Computed values

Q: What does r2SCAN+rVV10 give for Ag13Te (space group P-1)?
A: The K_0 is 87 GPa.

Q: What does r2SCAN, with faces that a learned potential relaxed and DFT didn't give for HfTi2In2C2 (space group R-3m)?
A: The formation energy of a 5 nm nanoparticle from MLIP-relaxed slabs (no DFT relaxation) is -0.544 eV atom⁻¹.

Q: What does HSE06 give for Zn3Al6SiP4Se8 (space group P2)?
A: The theoretical bandgap is 2.76 eV.

Task: estimate the r²SCAN result for D011 nickel trialuminide.
Answer: K_0 126 GPa

Measurements on ScPO4 (I41/amd) find an optical gap of 7.5 eV (powder, exciton peak in VUV luminescence excitation spectrum).
Q: What does HSE06 give for zircon-type scandium phosphate (space group I41/amd)?
A: The theoretical bandgap is 6.70 eV.

Q: What does r2SCAN+rVV10 give for TlRhTe2 (space group P63/mmc) (no spin)?
A: The atomic volume is 26.3 A^3/atom.

Q: What does HSE06 give for Na2CuSbS4 (space group I-4)?
A: The atomic volume is 24.7 A^3/atom.

Task: estimate the r2SCAN+rVV10 result for the (321) surface plane of ordered TlGa0.5Al0.5Te2 (space group I-42m).
Answer: surface energy σ 0.38 J/m^2